Calculations on ZrIn$_{6}$ (space group Fm$\bar{3}$m) with rMS-RPBEl yield a density of states within about 0.2 eV of the Fermi energy of 0.510 states/eV per atom.
Calculations on BaPt$_{2}$As (space group I$\bar{4}$2d) (-3% uniaxial strain parallel to [110]) with PET-OMat-S (machine-learned potential) yield a strain energy per atom of 2.026 meV atom⁻¹ and a σ (uniaxial, tension positive) of -0.760 GPa.
Calculations on ordered HfSe$_{1.5}$Te$_{0.5}$ (space group Cm) with r²SCAN-L yield a calculated electronic band gap of 0.2 eV.
Calculations on Mn2FeZn (space group P4/mmm) with r2SCAN (remark: doubtful: it relaxed to a cell whose proportions differ from the given one's by over 8%) yield a longitudinal wave speed c$_{L}$ in a polycrystal of 5.620 km/s, an isotropic aggregate V$_{S}$ of 3.278 km/s and a Θ$_{D}$ (elastic) of 453.2 K.
Calculations on WAu$_{3}$ (space group Pmmm) with HSE06 yield a calculated electronic band gap of 0.0 eV.
Calculations on Ca4Ni3PtGa2 (space group Cm) with PET-OMat-S (machine-learned potential) yield a bulk modulus K of 63 GPa.
With HISS+SOC, we obtain for ordered HgSe$_{0.5}$Te$_{0.5}$ (space group P3m1) (in the unit cell of Cd$_{2}$SeTe) (remark: doubtful: the k-points may have missed a band edge, or a crossing of bands) a calculated electronic band gap of 0.3 eV.
Calculations on LiAg$_{3}$TiSeS$_{3}$ (space group R3m) with PBEsol+U (remark: doubtful: the cell and its end members may not have kept one structure) yield a mixing energy relative to LiAg$_{3}$TiSe$_{4}$ and LiAg$_{3}$TiS$_{4}$ in the P$\bar{4}$3m structure of -0.812 meV atom⁻¹.
With HSE06, we obtain for V3Si2 (space group P4/mbm) a volume per atom of 13 Å³/atom.
Calculations on ordered GeTe$_{0.25}$Se$_{1.75}$ (space group P3m1) with r2SCAN yield a bulk modulus K of 26 GPa.
Calculations on Pb$_{3}$SnS$_{4}$ (space group Amm2) (+0.8% (001) biaxial strain) with optB86b-vdW yield a volume per atom of 25 Å³/atom.
With HSE06, we obtain for K$_{2}$CaH$_{3}$F (space group Immm) (+1% (001) biaxial strain) (remark: without LO-TO splitting) a highest optical phonon frequency at Γ of 1201 cm-1.
With PET-MAD-S 1.6 (machine-learned potential), we obtain for ordered Cd$_{0.5}$Hg$_{0.5}$S$_{0.25}$Se$_{0.75}$ (space group Pm) a Voigt–Reuss–Hill shear modulus of 13.57 GPa, a Young's modulus E in the Hill approximation of 37.29 GPa, a Γ-point frequency of the computational cell's topmost phonon branch of 256.1 cm-1, a mixing energy relative to Cd$_{4}$SSe$_{3}$ and Hg$_{4}$SSe$_{3}$ in the Pm structure of 1.692 meV atom⁻¹, a Voigt-Reuss-Hill Poisson ratio ν$_{VRH}$ of 0.373 and a longitudinal wave speed c$_{L}$ in a polycrystal of 3.206 km/s.
With PBEsol, we obtain for TaW$_{2}$Mo$_{2}$ (space group I4/mmm) a density of states within about 0.2 eV of the Fermi energy of 0.377 states/eV per atom, a Voigt–Reuss–Hill shear modulus of 130.9 GPa, a Young's modulus E in the Hill approximation of 340.1 GPa, a single-crystal elastic constant C11 of 493.1 GPa, a single-crystal elastic constant C12 of 179.2 GPa and a single-crystal elastic constant C13 of 179.8 GPa.
With QSGW, we obtain for rutile SnO$_{2}$ (+1.5% (100) biaxial strain) a calculated electronic band gap of 3.7 eV. As measured, SnO2 (P42/mnm) has a band gap of 3.5 eV (n-type electrode).
Calculations on Y3AsTe2 (space group P-3m1) (-0.75% biaxial strain in the (0001) plane) with PBEsol yield a volume per atom of 26 Å³/atom.
Calculations on SrCaZnGa (space group Amm2) with PBEsol yield a bulk modulus K of 31 GPa.
With PET-OMAD-S (machine-learned potential), we obtain for fluorite-type AuIn$_{2}$ (+0.8% uniaxial strain parallel to [111]) a volume per atom of 23 Å³/atom. In the lab, unstrained AuIn2 (Fm-3m) shows a volume of 22.91 Å³/atom (diffraction).
With HSE06+D3, we obtain for N (space group C222$_{1}$) (P = 2 GPa) (remark: doubtful: two programs disagree under rVV10) a frequency of the lowest Γ-point optical mode (negative values denote imaginary frequencies) of 46.10 cm-1.
Calculations on tetragonal Pt$_{2}$Si (uniaxial strain ∥ [001]: +2%, transverse dimensions constant) with AM05 yield a calculated electronic band gap of 0.0 eV.
Calculations on YScO3 (space group Imma) with LDA yield a formation energy per atom of -4.1 eV/atom.
Calculations on CsK$_{2}$Tl$_{2}$H$_{5}$ (space group C2/m) with r2SCAN (remark: without LO-TO splitting) yield a highest optical phonon frequency at Γ of 770 cm-1.
With PET-OMat-S (machine-learned potential), we obtain for InP3Sb4 (space group Cm) (on the lattice of InB3Sb4) (remark: without LO-TO splitting) a highest optical phonon frequency at Γ of 426 cm-1.
With PET-OMat-S (machine-learned potential), we obtain for CoB (space group P6$_{3}$/mmc) (in the unit cell of PtB) a frequency of the lowest Γ-point optical mode (negative values denote imaginary frequencies) of 93.38 cm-1.